HSE06 gives the (010) surface of Nb5Cr in Cmmm (20.0 Å film) a theoretical electronic band gap of 0.0 eV.

HSE06 predicts that the (010) surface of V4Rh in C2/m (4.1 Å film) has a theoretical electronic band gap of 0.0 eV.

sX-LDA predicts that orthorhombic CsPO<sub>2</sub>H<sub>2</sub> in No. 62 has a theoretical electronic band gap of 6.2 eV.

HSE06 gives a (101) film of Zr6C2N (about 10 Å thick ({301} on the underlying tetragonal axes), with Ge for the outermost C) a theoretical electronic band gap of 0.0 eV.

r²SCANh gives tetragonal ordered Al<sub>0.75</sub>Ga<sub>0.25</sub>N in No. 121 a theoretical electronic band gap of 4.7 eV. Measurements on Al0.75Ga0.25N (alloy, P63mc) find a band gap of 5.2 eV (film, doped, 295 K, photoluminescence).

LDA gives the hexagonal Cu<sub>3</sub>Sn (0001) surface in No. 194 (slab thickness = 6.4 Å) a theoretical electronic band gap of 0.0 eV. As measured, bulk Cu3Sn (phase not stated) has a band gap of 0 eV (a metal, no gap).

HSE06+D3 gives triclinic Re<sub>2</sub>SSe<sub>2</sub>Te in No. 2 a theoretical electronic band gap of 1.4 eV.

HSE06 predicts that the (11-20) surface of InGa4N2As3 in R3m (3.7 Å film) has a theoretical electronic band gap of 2.5 eV.

HSE06 predicts that a (11-20) slab of SrAgCu (roughly 11 angstroms thick) has a theoretical electronic band gap of 0.0 eV.

rVV10 gives an atomically thin sheet of orthorhombic TaGeTe<sub>4</sub> in No. 36 (2-layer stack) a theoretical electronic band gap of 0.0 eV.

r²SCAN+D3(BJ)-ATM gives the trigonal Hf<sub>2</sub>CN<sub>4</sub> (10-11) surface in No. 164 (slab thickness = 11.3 Å) a theoretical electronic band gap of 3.1 eV.

HSE06 predicts that bowieite (rhodium(III) sulfide) has a theoretical electronic band gap of 1.2 eV. When it is measured, the band gap is 0.8 eV (300 K, thermal activation).

PBEsol predicts that the rhombohedral BaSrPdAl (11-20) surface in No. 160 (slab thickness = 6.6 Å) has a theoretical electronic band gap of 0.0 eV.

rev-vdW-DF2 gives hexagonal titanium diselenide in No. 194 a theoretical electronic band gap of 0.0 eV. In the lab, TiSe2 (1T, normal state (1x1x1), P-3m1) shows a band gap of 0.08 eV (300 K, ARPES).

HSE06 gives cubic Ca<sub>4</sub>PoTe<sub>3</sub> in No. 221 a theoretical electronic band gap of 2.3 eV.

HSE06 predicts that the orthorhombic copper germanium sulfide (010) surface in No. 43 (slab thickness = 11.2 Å) has a theoretical electronic band gap of 1.6 eV. As measured, bulk Cu2GeS3 (Cc) has a band gap of 1.59 eV (exciton photoluminescence).

BLYP gives tetragonal Zr<sub>3</sub>Cu<sub>5</sub> in No. 123 a theoretical electronic band gap of 0.0 eV.

WC gives CsCd4PAs2 in P4/mmm a theoretical electronic band gap of 0.3 eV.

PBEsol predicts that the (100) surface of BaAg2GaSn in P4/nmm (11.8 Å film) has a theoretical electronic band gap of 0.0 eV.

HSE03 gives orthorhombic PtGeTe in No. 29 a theoretical electronic band gap of 0.2 eV.

rMS-RPBEl predicts that the tetragonal NbZnGa (100) surface in No. 129 (slab thickness = 9.2 Å) has a theoretical electronic band gap of 0.0 eV.

r²SCAN+SOC gives the cubic MgCu<sub>2</sub>In (110) surface in No. 225 (slab thickness = 6.6 Å) a theoretical electronic band gap of 0.0 eV.

PBEsol gives ZrSnPtS6 in Cm a theoretical electronic band gap of 1.0 eV.

PBEsol predicts that tetragonal CrCoIr<sub>2</sub> in No. 123 has a theoretical electronic band gap of 0.0 eV.